Simulation summary

compound; space group; system; method; remark; computed bandgap [eV]; expt.
seligmannite PbCuAsS3; -; based on the r2SCAN crystal structure; B3LYP; -; 2.09; band gap = 1.31 eV (orthorhombic)
beta-magnesium molybdate; C2/m; -; r2SCANh; -; 5.04; band gap = 4.97 eV (single crystal, optical absorption edge)
Ru2Ge3; P-4c2; on the r2SCAN structure; LAK; -; 0.48; band gap = 0.34 eV (tetragonal high-temperature phase, high-temperature phase, gap derived from resistivity, resistivity vs temperature)
tetragonal thallium monoselenide; -; -; optB86b-vdW; -; 0.00; band gap = 0.74 eV (298 K)
Ba2TiO4 (dibarium titanate); P21/c; -; vdW-DF3-opt2; -; 4.23; -
CsCu2I3; Cmcm; structure relaxed with r2SCAN+rVV10; HSE; -; 3.20; -
ReCl3 (trirhenium nonachloride); R-3m; -; PBE0; it relaxed far from the starting structure; 2.52; -
LiZnPO4; Cc; -; HSEsol; -; 6.30; -